First-principles data

We ran GGA-PBE on ordered Ba0.5Sr0.5TiO3 (I4mm, tetragonal) (uniaxial strain ∥ [100]: +2%) and found that its theoretical band gap is 1.80 eV. In experiments on Ba0.5Sr0.5TiO3 (alloy, Pm-3m), the optical gap is 3.2 eV (film, spin-coated at 8000 rpm on Si(100), annealed 850 C, reflectance Tauc plot).

We ran GGA-PBEsol on V6PN2 (P-31m) (+6.75% shear strain between [11-20] and [1-100]) and found that its theoretical band gap is 0.00 eV.

When Nb3MoO6 (R3) is calculated with DFT-LDA, the theoretical band gap is 0.00 eV.

We ran HSE on beta-GaCuO2 (-1.5% equibiaxial strain in (100), other strain components zero) and found that its theoretical band gap is 1.29 eV. Measurements on unstrained GaCuO2 (Pna21) find a band gap of 1.47 eV (powder, diffuse reflectance absorption edge).

When BiAlO3 (R3m) (at 2.5 GPa) is calculated with PBE0@PBE, the theoretical band gap is 4.64 eV.

When ordered Hf0.5Ti0.5Se2 (Cmmm, orthorhombic) (at 6 gigapascals) is calculated with GGA-PBEsol, the theoretical band gap is 0.00 eV.

We ran PBE+D3 on BiSbSe3 (Cm, monoclinic) and found that its theoretical band gap is 0.18 eV.

When Sb2PCl (P3m1, trigonal) is calculated with DFT-LDA, the theoretical band gap is 0.00 eV.